DFT results

formula  space group  case  method  remark  result  measured
SnNiIn2  P3m1  -  DFT (PBEsol)  -  energy of formation 0.02 eV per atom  -
Sr4As2ClBr  No. 1  -  DFT (PBEsol)  doubtful: it relaxed to a cell whose proportions differ from the given one's by over 8%  volume 31.2 Å³ per atom  -
PdInF6  P-1  +1.2% uniaxial strain along [100]  SevenNet-0 (machine-learned potential)  -  energy relative to the unstrained cell 0.097 meV/atom; uniaxial stress, positive in tension 0.161 GPa  -
Sc6InGaN8  No. 5  -  DFT-LDA  doubtful: it includes the strain energy of another functional's geometry  energy of formation -1.79 eV per atom  -
Hf4ScGaN2  No. 187  -  PET-MAD-S 1.6 (machine-learned potential)  -  volume 16.6 Å³ per atom  -
Ga2AlB2As5  No. 8  (010) in-plane biaxial strain of +0.5%  DFT (PBEsol)  -  calculated band gap 0.25 eV  -
triclinic CaGe2O5  -  -  r2SCAN meta-GGA  -  mean electron mass 0.35 electron masses  -
Na2BiSbO4  No. 5  -  DFT (PBEsol)  without LO-TO splitting  top optical phonon 564 cm⁻¹  -
Nb4Al  No. 69  uniaxially strained by +1.5% along [001], zero transverse strain  r2SCAN meta-GGA  -  mean distance to the nearest neighbour 2.797 Å; shortest distance from Nb to its first shell of neighbours 2.797 Å; longest distance from Nb to its first shell of neighbours 3.405 Å  -
TiS2  -  sheet, +1% biaxial strain in its plane  DFT-LDA  doubtful: the gap is so narrow that the bands may be crossed or inverted  calculated smallest direct gap 0.380 eV  -
Ba4NiTaO8  No. 65  -  PBEsol+DMFT  -  largest lasting moment of a d shell in the paramagnet 1.051 μB; largest instantaneous moment of a d shell 1.391 μB  -
SiGeS4  No. 1  -  HSE06 hybrid DFT  -  energy of formation -0.53 eV per atom  -
AgPS3  Immm  -  r2SCAN meta-GGA  -  energy of formation -0.10 eV per atom  -
Ta3HfO8  No. 139  -  r2SCAN+D3(BJ)-ATM  doubtful: it includes the strain energy of another functional's geometry  energy of formation -2.84 eV per atom  -
Mn2Fe4SiGe  No. 123  -  DFT (PBEsol)  -  volume 10.8 Å³ per atom  -
C4H5N3O2  No. 1  -  DSH  -  calculated band gap 5.13 eV  -
Pd2Pt2Al  No. 139  -  SCAN  doubtful: it includes the strain energy of another functional's geometry  energy of formation -0.51 eV per atom  -
orthorhombic Ti3Sn  -  biaxially strained by -4.5% in the (001) plane, cell otherwise fixed  OFR2  -  density of states within about 0.2 eV of the Fermi level 0.851 states/eV per atom; energy relative to the unstrained cell 77.92 meV/atom; mean in-plane stress, positive in tension -17.12 GPa  -
MoWPt4  No. 12  -  r2SCAN meta-GGA  -  lattice constant a 4.831 Å; lattice constant b 8.313 Å; lattice constant c 4.830 Å; density 19.32 g/cm³; mean distance to the nearest neighbour 2.733 Å; β of the conventional cell 110.0 °  -
Sc2YAlN4  No. 8  -  HLE17  -  mean electron mass 0.40 electron masses  -
Hf2PtGe  No. 11  -  DFT (PBEsol)  -  lowest optical phonon at the zone centre (negative if imaginary) 70.95 cm⁻¹  -
CuIr7  Fm-3m  -  HSE06 hybrid DFT  -  energy of formation 0.09 eV per atom  -
S  No. 20  -  QSGW  -  calculated band gap 3.29 eV  S (Fddd): band gap = 2.5 eV
Na2TiFCl4  No. 123  -  SevenNet-l3i5 (machine-learned potential)  -  lowest optical phonon at the zone centre (negative if imaginary) -61.05 cm⁻¹  -
SnO  Pmn21  -  r2SCAN+D3(BJ)  -  longest distance from Sn to its first shell of neighbours 2.131 Å  -
NbMnNi2  No. 139  -  AM05  -  volume 12.2 Å³ per atom  -
cubic BaFeO3  Pm-3m  +1.2% uniaxial strain along [111]  SCAN  -  net moment 0.80 μB per atom  unstrained BaFeO3 (cubic perovskite, Pm-3m): saturation moment per atom = 0.7 μB (powder, in a saturating field, magnetisation)
Cs2CoH4  No. 139  -  SevenNet-0 (machine-learned potential)  -  volume 20.8 Å³ per atom  -
V3Se  No. 121  +3% strain applied along the [001] axis  DFT (PBEsol)  -  volume 13.5 Å³ per atom  -
Bi2TaSbO8  No. 13  -  DFT (PBEsol)  -  hole mass (harmonic mean over directions) 0.990 m_e  -
y-Y2Si2O7  -  -  MACE-MPA-0 (machine-learned potential)  -  volume 13.3 Å³ per atom  volume = 12.79 Å³/atom (diffraction)
Hf4Mn  No. 72  -  PBEsol+DMFT  -  largest lasting moment of a d shell in the paramagnet 0.577 μB; largest instantaneous moment of a d shell 2.041 μB; mass enhancement of the quasiparticles 1.224  -